Computed values

[MACE-MPA-0 (machine-learned potential)] Zr3GeO8 (#215): Hill shear modulus = 81.64 GPa, Hill-averaged Young's modulus = 219.0 GPa, C11 = 373.4 GPa, C12 = 158.5 GPa, C44 = 67.88 GPa, VRH Poisson's ratio = 0.341
[MACE-MPA-0 (machine-learned potential)] BaSnWO6 (#149): Hill shear modulus = 36.19 GPa, Hill-averaged Young's modulus = 94.54 GPa, C11 = 187.2 GPa, C12 = 93.70 GPa, C13 = 39.07 GPa, C33 = 89.54 GPa
[MACE-MPA-0 (machine-learned potential)] Lu2PdAg (#123): Hill shear modulus = 29.79 GPa, Hill-averaged Young's modulus = 79.35 GPa, C11 = 123.5 GPa, C12 = 64.83 GPa, C13 = 59.27 GPa, C33 = 100.0 GPa
[PET-OMat-S (machine-learned potential)] Ca6SnSe2S6 (#225): Hill shear modulus = 31.98 GPa, Hill-averaged Young's modulus = 78.20 GPa, C11 = 99.74 GPa, C12 = 20.63 GPa, C44 = 27.73 GPa, VRH Poisson's ratio = 0.223
[GGA-PBEsol] Sn8Si7C (R3m): Hill shear modulus = 34.01 GPa, Hill-averaged Young's modulus = 86.37 GPa, C11 = 108.7 GPa, C12 = 38.94 GPa, C13 = 34.78 GPa, C33 = 129.2 GPa
[SevenNet-0 (machine-learned potential)] InTiPt6 (P4/mmm): Hill shear modulus = 48.10 GPa, Hill-averaged Young's modulus = 134.0 GPa, C11 = 264.8 GPa, C12 = 190.2 GPa, C13 = 179.3 GPa, C33 = 250.5 GPa
[GGA-PBEsol] HfSnS4 (#30): Hill shear modulus = 28.07 GPa, Hill-averaged Young's modulus = 75.50 GPa, maximum phonon frequency at Γ (simulation cell) = 372.6 cm⁻¹, ΔH_mix relative to SnS2 (Pbcn) and HfS2 (Pbcn) = 10.66 meV atom⁻¹, VRH Poisson's ratio = 0.345, isotropic aggregate VP = 4.685 km s⁻¹
[r2SCAN meta-GGA] wurtzite GaN (P63mc): Hill shear modulus = 111.7 GPa, Hill-averaged Young's modulus = 281.2 GPa, C11 = 358.5 GPa, C12 = 132.3 GPa, C13 = 94.46 GPa, C33 = 390.3 GPa [experiment: shear modulus 123 GPa (isotropic average of measured elastic constants), Young's modulus 320 GPa, C11 374 GPa (wurtzite), C12 145 GPa (single crystal, 300 K), C13 106 GPa (wurtzite, single crystal, bulk), C33 390 GPa (wurtzite, 298 K)]
[MACE-MPA-0 (machine-learned potential)] ScPtPdIn (F-43m): Hill shear modulus = 27.34 GPa, Hill-averaged Young's modulus = 76.22 GPa, VRH Poisson's ratio = 0.394
[SevenNet-0 (machine-learned potential)] Ga2Al3O8 (#12): Hill shear modulus = 69.04 GPa, Hill-averaged Young's modulus = 181.2 GPa, VRH Poisson's ratio = 0.312, isotropic aggregate VP = 7.581 km s⁻¹, isotropic aggregate VS = 3.961 km s⁻¹, Debye temperature derived from elastic moduli = 610.1 K
[PET-OMat-S (machine-learned potential)] NaLaAuSb (#216): Hill shear modulus = 17.83 GPa, Hill-averaged Young's modulus = 47.36 GPa, C11 = 76.92 GPa, C12 = 30.45 GPa, C44 = 14.92 GPa, VRH Poisson's ratio = 0.328
[PET-OMAD-S (machine-learned potential)] Au4SnSiBi4 (#6): Hill shear modulus = 9.03 GPa, Hill-averaged Young's modulus = 25.79 GPa, maximum phonon frequency at Γ (simulation cell) = 307.6 cm⁻¹, ΔH_mix relative to Au2SnBi2 (P21/m) and Au2SiBi2 (P21/m) = 13.05 meV atom⁻¹, VRH Poisson's ratio = 0.428, isotropic aggregate VP = 2.470 km s⁻¹